Compound & Symmetry & Case & Method & Ionization potential [eV] & experimental value \\
\hline
Hg2ZnSSe2 & Cm & (010) surface, 6.3 Å film & DFT-PBEsol & 5.62 & - \\
zinc blende cadmium monoxide & - & (110) surface plane, film thickness 9.1 Å & DFT-PBE & 5.64 & - \\
zirconium disulphide & P2₁/c & (001) surface plane, film thickness 12.4 Å & HSE06@PBE & 5.94 & ZrS2 (P-3m1): ionisation energy = 6.9 eV (single crystal, (001) face, photoemission threshold) \\
ordered PbS₀.₅Se₀.₅ & R3̄m & (112̄0) surface plane, film thickness 8.5 Å & PBE0@PBE & 5.35 & - \\
3R-tungsten(IV) sulfide & R3m & 2D form, thickness 1 layer & DFT-HSE06 & 6.06 & WS2 (R3m): ionisation energy = 5.74 eV (film, 1 layer) \\
anatase (titanium(IV) oxide) & - & (110) surface plane, film thickness 6.7 Å & RPBE & 6.38 & TiO2 (anatase, I41/amd): ionisation energy = 7.3 eV (valence band maximum relative to vacuum) \\
CdSbS₂Cl & Pnma & (001) surface plane, film thickness 19.2 Å & PBE+D3 & 5.41 & - \\
tellurite (tellurium(IV) oxide) & - & 2D form, thickness 1 layer & PBE+D3(BJ) & 5.97 & - \\
ScNbC₂ & R3̄m & (101̄0) surface plane, film thickness 3.7 Å & DFT-PBE & 3.51 & - \\
Zn₃SO₂ & Cmc2₁ & (110) surface plane, film thickness 15.3 Å & rev-vdW-DF2 & 6.53 & - \\
Ga₂AlAsSb₂ & Imm2 & (100) surface plane, film thickness 8.5 Å & DFT-PBE & 4.64 & - \\
Ba2HfO4 & I4/mmm & (001) surface, 6.8 Å film & DFT-PBE & 3.63 & - \\